Computed values

formula & symmetry & system & theory & result & experiment \\
\hline
orthorhombic silicon diarsenide & - & - & HSE06+D3 & calculated direct gap E_g,dir 1.755 eV & - \\
cesium hexafluoroaurate & R-3m & (11-20) surface plane, 8.1 Å thick film & HSE06 hybrid DFT & calculated direct gap E_g,dir 4.831 eV & - \\
lanthanum fluorosulfide & P-6m2 & (11-20) surface plane, 12.3 Å thick film & HSE12s & calculated direct gap E_g,dir 2.833 eV & bulk LaSF (P4/nmm): optical gap 2.8 eV (at an unstated temperature) \\
La3CuO6 & - & slab model of the (110) surface, slab thickness of about 10 Å, indexed in the ordered cell, O atoms nearest the surface replaced with Se & HSEsol & calculated direct gap E_g,dir 1.183 eV & - \\
scandium(III) sulfide & C2/c & (010) surface plane, 5.4 Å thick film & DFT (PBEsol) & calculated direct gap E_g,dir 1.733 eV & bulk Sc2S3 (Fddd): band gap 2.8 eV \\
In3AlN3P & P3m1 & (11-20) surface, 3.5 Å film & HSE12 & calculated direct gap E_g,dir 2.819 eV & - \\
ordered Ba0.5Ca1.5Ge & Pmc2_1 & (110) surface plane, 13.0 Å thick film & HSE06 hybrid DFT & calculated direct gap E_g,dir 0.615 eV & - \\
Ca2CdSb2 & Pnma & - & HSE03 & calculated direct gap E_g,dir 0.771 eV & - \\
Ta2RuNiSi2 & R3m & (11-20) surface plane, 10.2 Å thick film & HISS & calculated direct gap E_g,dir 0.196 eV & - \\
Cs2Al2P2S & C2/m & (010) surface, 7.9 Å film & DFT (PBEsol) & calculated direct gap E_g,dir 1.737 eV & - \\
CdHg3ZnTe5 & Imm2 & (100) surface, 4.5 Å film & HLE16 & calculated direct gap E_g,dir 1.958 eV & - \\
Pb4SnSTe4 & Cm & - & DFT-LDA & calculated direct gap E_g,dir 0.370 eV & - \\
MgZn5Se4Te2 & P31m & (10-10) surface plane, 12.4 Å thick film & HISS & calculated direct gap E_g,dir 3.213 eV & - \\
silver gallium telluride & P2_1/c & (010) surface plane, 4.1 Å thick film & HISS & calculated direct gap E_g,dir 2.933 eV & bulk AgGaTe2 (chalcopyrite, I-42d): band gap 1.32 eV (298 K, direct) \\
BaSrSi & F-43m & - & N12-SX & calculated direct gap E_g,dir 0.496 eV & - \\
ordered CdSe0.5Te0.5 & Pmn2_1 & - & BLYP & calculated direct gap E_g,dir 0.145 eV & - \\
BeGeN2 & Pna2_1 & (100) surface plane, 10.3 Å thick film & HISS & calculated direct gap E_g,dir 3.302 eV & bulk BeGeN2 (Pmc21): band gap 4.9 eV (powder, diffuse reflectance) \\
Rb2Pd3S4 & Fddd & (010) surface, 5.4 Å film & HSE06 hybrid DFT & calculated direct gap E_g,dir 0.689 eV & - \\
Ac2SiBr2 & P-3m1 & 2D sheet, 2-layer slab & HISS & calculated direct gap E_g,dir 1.035 eV & - \\
ordered Sn0.2Ge0.4Si0.4 & C2/m & (001) surface plane, film thickness: 11.0 Å, termination: H & HSE03 & calculated direct gap E_g,dir 1.229 eV & - \\
Al2O3 & C2/c & - & DFT-LDA & calculated direct gap E_g,dir 4.606 eV & Al2O3 (hR10, R-3c): band gap 8.7 eV (ceramic, >99% purity) \\
LuAgTe2 & P-3m1 & - & rev-vdW-DF2 & calculated direct gap E_g,dir 1.319 eV & - \\
BaGaAlTe4 & P4/nbm & (100) surface, 16.8 Å film & HSE06 hybrid DFT & calculated direct gap E_g,dir 2.067 eV & - \\
GeO2 & Pnma & - & evGW0@r2SCAN & calculated direct gap E_g,dir 6.103 eV & GeO2 (rutile, P42/mnm): band gap 4.68 eV (10 K, optical absorption) \\
Ga2BP3 & Cm & (010) surface, 16.3 Å film & HISS & calculated direct gap E_g,dir 1.823 eV & - \\
Ba2Nb2O7 & C2/m & (110) surface plane, 18.6 Å thick film & HISS+SOC & calculated direct gap E_g,dir 6.308 eV & - \\
NaCl-type radium oxide & - & (110) surface plane, 4.0 Å thick film & DFT (PBEsol) & calculated direct gap E_g,dir 1.865 eV & - \\
Pb5S2I6 & C2/m & - & HSE12s & calculated direct gap E_g,dir 2.410 eV; hole effective mass (harmonic mean over directions) 0.715 m_e & optical gap 2.0 eV (approximate value, reflection spectra) \\
double perovskite Sr2ScNbO6 & P2_1/c & - & HSE06 hybrid DFT & calculated direct gap E_g,dir 4.661 eV & - \\
PtSe2Br2 & C2/m & 2D sheet, 2-layer slab & HSE06+D3 & calculated direct gap E_g,dir 1.536 eV & - \\
Cs2PdS2 & Cmc2_1 & - & HSE06 hybrid DFT & calculated direct gap E_g,dir 2.525 eV & - \\
Cd5SSe4 & I-4 & (100) surface, 4.8 Å film & HISS & calculated direct gap E_g,dir 2.949 eV & - \\